Calculated properties

With DFT (r2SCAN), we obtain for niobium indium carbide MAX phase a volume of 15.8 Å³ per atom. With SevenNet-0+D3(BJ) (machine-learned potential), we obtain for LiBaGaF6 in P-31c (-0.5% uniaxial strain along [0001]) a volume of 14.9 Å³ per atom. Calculations on W4Ni2B in Fd-3m with DFT (PBE) yield a volume of 13.2 Å³ per atom. With rigid-ion Morse (force field), we obtain for ordered BaZr0.5Ti0.5O3 in P4/mmm ((001) plane strained biaxially by +1.2%) a volume of 14.0 Å³ per atom. Calculations on ordered Mo0.5W0.5N in P-6m2 (P-6m2-ordered, unlike-pair fraction 12%) with DFT (r2SCAN) yield a volume of 10.0 Å³ per atom. Calculations on RhCo in P-6m2 ((0001) plane strained biaxially by +2%) with rev-vdW-DF2 yield a volume of 12.9 Å³ per atom. With MACE-MPA-0 (machine-learned potential), we obtain for TiVWGe6 in P2 a volume of 15.3 Å³ per atom. Calculations on GeTaCSn in Pmm2 with DFT (r2SCAN) yield a volume of 19.5 Å³ per atom. Calculations on BaCo2As2 in I4/mmm ((001) plane strained biaxially by +4.5%) with MACE-MPA-0 (machine-learned potential) yield a volume of 20.5 Å³ per atom. Calculations on K2CdSe2O6 in R-3m with DFT (LDA) yield a volume of 15.4 Å³ per atom. When K2CdSe2O6 (R-3m) is measured, the volume is 16.14 Å³/atom (298 K, diffraction). With r²SCAN+D3(BJ)-ATM, we obtain for α-quartz-type carbon dioxide (at p = 9 GPa) a volume of 6.8 Å³ per atom. Experimentally, CO2 (Pa-3) at ambient pressure has a volume of 14.82 Å³/atom (150 K, diffraction). Calculations on AuCo4In3 in P-6m2 (at p = 7.5 GPa) with MACE-MPA-0 (machine-learned potential) yield a volume of 16.1 Å³ per atom.